Formula  Symmetry  System  Method  Result  expt.
wurtzite-stannite Cu₂CdSiSe₄  -  -  M08-SO  calculated smallest direct gap 3.708 eV  -
Na₂AcLaSe₄  P2/m, #10  same cell size and shape as Na₂AcYSe₄  DD-RSH-CAM  calculated smallest direct gap 3.326 eV  -
Ca₂AuO₂I  R3̄m, #166  -  HSEsol  calculated smallest direct gap 3.845 eV  -
K₃InNb₂O₈  P3̄m1, #164  -  B3LYP+SOC  calculated smallest direct gap 6.203 eV  -
Ga2AlB2N5  Imm2  at 6 GPa  HISS  calculated smallest direct gap 4.985 eV  -
SnO₂  C2/m, #12  -  hybrid DFT (HSE06)  calculated smallest direct gap 3.641 eV  SnO2 (P42/mnm): band gap 3.5 eV (approximate)
Ba₂AgO₂I  R3̄m, #166  -  DSH  calculated smallest direct gap 5.126 eV  -
RbScTe₂  P6₃/mmc, #194  (0001) in-plane biaxial strain of -0.8%  DFT-LDA  calculated smallest direct gap 1.089 eV  -
InGaV₂O₈  C2/m, #12  -  WC  calculated smallest direct gap 3.168 eV  -
YInO₃  Pnma, #62  -  hybrid DFT (HSE06)  calculated smallest direct gap 4.284 eV  -
CuIn2PSe2  I-4m2  at 8 GPa  hybrid DFT (HSE06)  calculated smallest direct gap 1.165 eV  -
Bi₂O₂ClI  P4mm, #99  -  DFT (r2SCAN)  calculated smallest direct gap 2.342 eV  -
GaAlB₂P₄  Pm, #6  -  mBJ  calculated smallest direct gap 1.378 eV  -
half-Heusler HfPdSn  -  (111) in-plane biaxial strain of -1.2%  DFT (r2SCAN)  calculated smallest direct gap 1.494 eV  -
Ca₂SnGeSe₄  P2/m, #10  -  GLLB-SC  calculated smallest direct gap 1.801 eV  -
wurtzite BN  -  uniaxial strain ∥ [112̄0]: -2.4%  hybrid DFT (HSE06)  calculated smallest direct gap 9.805 eV  BN (hexagonal (h-BN), P63/mmc): smallest direct gap 6.4 eV (film, 300 K, photocurrent spectroscopy)
AgScSe2  I-42d  on the lattice of AgInSe2  TASK  calculated smallest direct gap 2.729 eV  -
AgBO₂  I4̄2d, #122  -  SCAN+rVV10  calculated smallest direct gap 1.978 eV  -
ordered Cd₀.₂Mg₀.₈O  I4̄m2, #119  -  DFT (r2SCAN)  calculated smallest direct gap 2.359 eV  -
LiSrAs  P4/nmm, #129  same cell size and shape as LiSrP  hybrid DFT (HSE06)  calculated smallest direct gap 1.276 eV  -
B₂S₃  Cmc2₁, #36  -  hybrid DFT (HSE06)  calculated smallest direct gap 3.041 eV  -
CsScS₂  P6₃/mmc, #194  uniaxial strain ∥ [11̄00]: -4.5%  HISS  calculated smallest direct gap 3.766 eV; energy relative to the unstrained cell 13.72 meV/atom; uniaxial stress, positive in tension -3.800 GPa  -
ZnGeO₃  Amm2, #38  uniaxial strain ∥ [010]: +3%  HSEsol  calculated smallest direct gap 3.187 eV  -
NaLiMgS2  P3m1  -  r2SCAN+D3(BJ)  calculated smallest direct gap 3.709 eV  -
In2Ga2S3Se  Cm  +2% biaxial strain in the (100) plane  HISS  calculated smallest direct gap 1.788 eV  -
In₂GaAlP₃Sb  Cm, #8  (001) plane strained biaxially by +2%, remaining dimensions unchanged  hybrid DFT (HSE06)  calculated smallest direct gap 0.873 eV; energy relative to the unstrained cell 9.235 meV/atom; mean in-plane stress, positive in tension 2.836 GPa  -
NaS  P1̄, #2  -  vdW-DF-cx  calculated smallest direct gap 1.782 eV  -
Lu2Al2GaN5  R-3m  -  hybrid DFT (HSE06)  calculated smallest direct gap 3.170 eV; hole mass (harmonic mean over directions) 0.535 m_e; shear modulus (Hill average) 115.5 GPa; Young's modulus (Hill average) 295.3 GPa; elastic constant C11 419.7 GPa; elastic constant C12 147.8 GPa  -
Ba₄Au₂AsP  P2/m, #10  -  hybrid DFT (HSE06)  calculated smallest direct gap 1.090 eV  -
MgCaO₂  Pmmn, #59  -  hybrid DFT (HSE06)  calculated smallest direct gap 5.867 eV  -
Pb3Zn2Se5  C2/m  -  hybrid DFT (HSE06)  calculated smallest direct gap 0.622 eV  -
Li₄CuNF₂  Immm, #71  -  hybrid DFT (HSE06)  calculated smallest direct gap 2.570 eV  -